DFT results

Q: What does Stillinger-Weber (force field) give for Hg4S2SeTe (space group P3m1)?
A: The cell volume per atom is 27.7 Å³ per atom.

Q: What does PBE give for hieratite (KSF) (-0.8% uniaxial strain parallel to [001])?
A: The cell volume per atom is 15.6 Å³ per atom.
In experiments on unstrained K2SiF6 (Fm-3m), the volume is 14.99 Å³/atom (diffraction).

Task: estimate the rev-vdW-DF2 result for the tin cadmium oxide SnCdO₂ (space group P4/nmm).
Answer: cell volume per atom 20.1 Å³ per atom

Task: estimate the LDA result for SbAlPAs (space group R3m).
Answer: cell volume per atom 26.0 Å³ per atom

Task: estimate the PBE result for AgNiCu₂Al₄ intermetallic (space group Pmmm).
Answer: cell volume per atom 13.9 Å³ per atom

Q: What does PBE give for gold?
A: The cell volume per atom is 17.9 Å³ per atom.
When it is measured, the volume is 16.88 Å³/atom (293 K, diffraction).

Task: estimate the MEAM (force field) result for MnNi intermetallic (space group Amm2).
Answer: cell volume per atom 11.7 Å³ per atom
As measured, MnNi (P4/mmm) has a volume of 11.89 Å³/atom (diffraction).

Q: What does LDA give for ordered Mg₀.₅Zn₀.₅O (space group P3m1) (+0.5% isotropic strain within the (0001) plane)?
A: The cell volume per atom is 11.5 Å³ per atom.

Task: estimate the r2SCAN result for Ru₃Ir intermetallic (space group Pmm2).
Answer: cell volume per atom 13.7 Å³ per atom

Task: estimate the GFN1-xTB (tight binding) result for ordered GaP₀.₅As₀.₅ (space group P3m1) (P3m1-type order, 33% pairs of dissimilar atoms).
Answer: cell volume per atom 23.2 Å³ per atom

Task: estimate the PBEsol result for wurtzite cadmium(II) telluride.
Answer: cell volume per atom 34.2 Å³ per atom
Measurements on CdTe (F-43m) find a volume of 34.01 Å³/atom (diffraction).

Task: estimate the PBE result for Y₂GaSbN₄ (space group P3m1) (pressurized to 3 GPa).
Answer: cell volume per atom 16.1 Å³ per atom

Task: estimate the PBE result for AgAlO2 (space group P3m1).
Answer: cell volume per atom 12.9 Å³ per atom
As measured, AgAlO2 (P63/mmc) has a volume of 11.09 Å³/atom (diffraction).

Q: What does PBE give for zinc metatitanate (space group Pm-3m) (pressurized to 8 GPa)?
A: The cell volume per atom is 10.9 Å³ per atom.

Task: estimate the vdW-DF-C09 result for the tin molybdenum sulfide SnMoS₄ (space group P-6m2).
Answer: cell volume per atom 19.4 Å³ per atom

Q: What does PBE give for Li₄ZrS₃O (space group Cmc2₁) (+1.6% uniaxial strain parallel to [100])?
A: The cell volume per atom is 17.9 Å³ per atom.

Task: estimate the rev-vdW-DF2 result for ordered W₀.₇₅Mo₀.₂₅Se₂ (space group Pmm2).
Answer: cell volume per atom 21.0 Å³ per atom

Q: What does PBEsol+D3(BJ) give for ordered HgSe₀.₈Te₀.₂ (space group I-4m2)?
A: The cell volume per atom is 29.1 Å³ per atom.

Q: What does PBE give for AgIn intermetallic (space group R-3m)?
A: The cell volume per atom is 21.4 Å³ per atom.

Q: What does PBEsol give for In3Ga2AlSb6 (space group P3m1) (P3m1 order with 25% unlike pairs)?
A: The cell volume per atom is 31.7 Å³ per atom.

Q: What does PET-OMat-S (machine-learned potential) give for D019 Ti₃Ga (+0.75% isotropic strain within the (0001) plane)?
A: The cell volume per atom is 16.5 Å³ per atom.
Experimentally, unstrained Ti3Ga (P63/mmc) has a volume of 16.54 Å³/atom (diffraction).

Q: What does r2SCAN+rVV10 give for the titanium iron chloride TiFeCl₆ (space group R3)?
A: The cell volume per atom is 22.8 Å³ per atom.

Q: What does r2SCAN give for the strontium copper oxide SrCu₂O₃ (space group Cmmm) (-1.2% isotropic strain within the (010) plane)?
A: The cell volume per atom is 13.0 Å³ per atom.

Q: What does rVV10 give for ZrMo3Te8 (space group Pm) (at 1 GPa)?
A: The cell volume per atom is 26.6 Å³ per atom.